Calculated properties

Sn substituting for Ti in La2TiBiO6 (R3) (1 in 4) was studied in PET-OMat-S (machine-learned potential), where its substitution energy equals 4.5 eV.
Within PBEsol, InGaS3(11-20) (R3c) (12.7 Å thick layer) (remark: doubtful: the cells may differ in a second way, such as a distortion that only some of them made, so their differences needn't come from the stated change) is found to have an electron affinity of 5.2 eV.
A neutral F_i center in Mg2TiGeO6 (R3) (supercell size: 40 atoms) was studied in AM05, where its net spin moment of the cell equals 1 μB and its largest spin moment on one atom equals 0.173 μB.
Within PBEsol, PtSeTe(11-20) (P3m1) (3.9 Å thick layer) is found to have a density of states within about 0.2 eV of the Fermi level of 0.471 states/eV per atom.
A neutral Va_N center (3-fold site) in ScV4N5 (P4/mmm) (supercell size: 30 atoms) was studied in PBE, where its largest shift of a host atom equals 0.257 Å.
A Ge_Si center in α-quartz SiO2 (1/9 substitution) was studied in PBE, where its lattice constant a equals 5.030 Å, its lattice constant c equals 5.530 Å, its mean distance from the doped site to its 4 nearest neighbours equals 1.747 Å and its change in volume per atom equals 0.498 %.
Within PBE, rutile-type ZrO2 (P42/mnm) is found to have a volume of 13 Å³/atom. As measured, ZrO2 (P21/c) has a volume of 11.88 Å³/atom (diffraction).
Within r2SCAN, TiO2(001) (Pnma) (18.1 Å thick layer) is found to have an ionization energy of 6.9 eV. Experimentally, TiO2 (P42/mnm) has an ionisation energy of 7.57 eV (single crystal, (001) face, UPS work function plus XPS valence-band edge).
Within r2SCAN, a Hf_Ti center in TiSi (Cmmm) (dopant: Hf, 25%) is found to have a density of states within about 0.4 eV of the Fermi level of 0.554 states/eV per atom.
Nb substituting for Mo in WMoS2Se2 (P-6m2) (1 in 4) was studied in PBE+D3(BJ), where its substitution energy equals -0.8 eV.
Within PBEsol, a neutral N_i center in δ-HfN (32-atom cell, Hf-rich growth conditions) is found to have a formation energy of 6.9 eV.
Within revPBE, a neutral v_Ga center (site 2 of 3) in ordered Ga0.75Al0.25P0.75As0.25 (R3m) (vs. pure elements, 32 atoms/cell) (remark: doubtful: it includes the strain energy of another functional's geometry) is found to have a formation energy of 2.7 eV.
Within SevenNet-0 (machine-learned potential), a Cd_Al center (site 2 of 2) in ordered In0.5Ga0.5AlO3 (R3) (1/8 substitution) is found to have a substitution energy of 6.4 eV.
Within r2SCAN+D3(BJ), In2SbBi (P4mm) (remark: doubtful: it includes the strain energy of another functional's geometry) is found to have a formation energy of 0.0 eV/atom.
Within PBE, a N_C center (site 2 of 8) in ordered Ge0.125Si0.875C (R3m) (dopant: N, 12.5%) is found to have a calculated widest gap near the Fermi level of 0.866 eV and a calculated gap between filled and empty levels of 0.000 eV.
ordered PbS0.5Se0.5(100) (P4/nmm) (4.3 Å thick layer) was studied in HSE06@PBE, where its calculated smallest direct gap equals 2.382 eV. When bulk PbS0.5Se0.5 (alloy, Fm-3m) is measured, the band gap is 0.33 eV (300 K).